Calculated properties

r2SCAN gives C1 In2 N1 Sc6 (space group P4/mmm, tetragonal) a density of states within about 0.2 eV of the Fermi energy of 0.370 states/eV per atom, a Hill shear modulus of 89.05 GPa, a VRH Young's modulus of 209.6 GPa, an elastic constant C11 of 226.0 GPa, an elastic constant C12 of 48.90 GPa and an elastic constant C13 of 48.84 GPa.

MS2 predicts that Ba1 Mn1 P1 (space group P4/nmm, tetragonal) has a density of states within about 0.2 eV of the Fermi energy of 0.483 states/eV per atom, a near-EF spin polarization of -7.63 % and a largest on-site spin moment of 1.728 Bohr magnetons.

PET-OMAD-S (machine-learned potential) predicts that Pt5 Re1 (space group P-62m, hexagonal) has an E_f of -0.06 eV/atom.

r2SCAN gives Ag1 Al2 Te4 (space group P-42m, tetragonal) an elastic constant C33 of 45.11 GPa, an elastic constant C44 of 15.23 GPa, a Poisson's ratio from the Hill-averaged bulk and shear moduli of 0.329, a longitudinal sound velocity vl (polycrystalline) of 3.113 km/s, a transverse sound velocity vt of the polycrystalline aggregate of 1.572 km/s and a θD from the mean sound velocity of 165.3 K.

revM06 gives Ge6 Se5 Te1 (space group C2/m, monoclinic) (at 2 GPa) a calculated band gap of 1.29 eV.

PBEsol predicts that Na2Li2MoO4 (space group C2/m) has a cell parameter a of 10.71 Å, a cell length b of 3.191 Å, a unit cell dimension c of 7.608 Å, a crystal density of 3.554 g/cm³, an average nearest-neighbor distance of 2.030 Å and a lattice parameter β (conventional cell) of 127.8 degrees.

PBEsol gives Au2 Nb3 V1 (space group C2/m, monoclinic) a density of states within about 0.4 eV of the Fermi energy of 0.711 states/eV per atom, a maximum zone-centre vibrational frequency of the computational cell of 259.8 cm^-1 and a ΔE vs. Amm2 order of -0.073 meV per atom.

In the lab, MgFe2O4 (Fd-3m) shows an ordered moment of 2.48 μB (spinel, for Fe, Fe3+ on octahedral B site, 14 mol% Mg on A sites, neutron diffraction). PBEsol gives magnesioferrite (magnesium ferrite) (remark: not the ground state) a largest on-site spin moment of 3.621 Bohr magnetons, an elastic constant C11 of -445.4 GPa, an elastic constant C12 of 438.4 GPa and an elastic constant C44 of 82.09 GPa.

When unstrained Si (Ia-3) is measured, the band gap is 0.03 eV (far-infrared transmission). GFN1-xTB (tight binding) predicts that elemental silicon (space group Ia-3, cubic) (+3% uniaxial strain along [110]) has a calculated band gap of 0.00 eV.

WC predicts that Fe1 Rh1 Ti4 (space group P4/mmm, tetragonal) (-1.5% uniaxial strain along [110], other dimensions held) has a density of states within about 0.2 eV of the Fermi energy of 0.839 states/eV per atom.

r2SCAN predicts that Ag8 Ge3 S12 Si1 (space group P1, triclinic) has an E_f of -0.34 eV/atom.

r2SCAN predicts that ScBN2 (space group C2/m) (-2% uniaxial strain along [100]) has a longest N–X distance (X = first-shell neighbor) of 1.565 Å and an average transverse strain of 0.872 %.

SCAN+rVV10 gives Au1 Fe1 Rh1 (space group P4/nmm, tetragonal) (remark: doubtful: it includes the strain energy of another functional's geometry) an E_f of -0.05 eV/atom.

r2SCAN+rVV10 gives CrNiF6 (space group R-3) a volume per atom of 11.0 Å3/atom.

Measurements on C16H6F4N2O2 (P21/c) at ambient pressure find a volume of 10.29 Å³/atom (100 K, diffraction). HSE06+D3(BJ) gives C16H6F4N2O2 (space group P21/c) (at 2 GPa) a volume per atom of 9.3 Å3/atom.

GFN1-xTB (tight binding) gives Mo3 Se8 Ta1 (space group P-6m2, hexagonal) (+0.8% biaxial strain in the (0001) plane) (remark: doubtful: it relaxed to a cell whose proportions differ from the given one's by over 8%) a calculated band gap of 0.00 eV.

MACE-MPA-0 (machine-learned potential) gives NaScTe2 (space group R-3m) (remark: without LO-TO splitting) a top zone-centre optical mode of 216 cm^-1.

MS2 gives dibromogermane (space group C2/m, monoclinic) (remark: doubtful) a hole effective mass (harmonic mean over directions) of 1.710 m₀.

MACE-MPA-0 (machine-learned potential) gives Ag1 Al3 Cu3 (space group I4mm, tetragonal) an elastic constant C11 of 85.74 GPa, an elastic constant C12 of 104.5 GPa, an elastic constant C13 of 98.45 GPa, an elastic constant C33 of 155.5 GPa and an elastic constant C44 of 67.94 GPa.

r2SCAN gives Ba3 O7 Ti2 (space group Imm2, orthorhombic) (-2% biaxial strain in the (010) plane) a calculated minimum direct band gap of 2.425 eV.

PBEsol gives Au4 Ga1 Ni1 (space group Cmmm, orthorhombic) an E_f of -0.09 eV/atom.

r2SCAN predicts that Pb3 Se3 Sn1 Te1 (space group Amm2, orthorhombic) (-1% biaxial strain in the (001) plane) has a volume per atom of 29.8 Å3/atom.

BEEF-vdW predicts that Cr4 V3 (space group R-3, rhombohedral) has a volume per atom of 12.3 Å3/atom.

HSE06 predicts that As2 Ca1 Fe1 O6 (space group R3, rhombohedral) has a net magnetization of 0.40 μB per atom.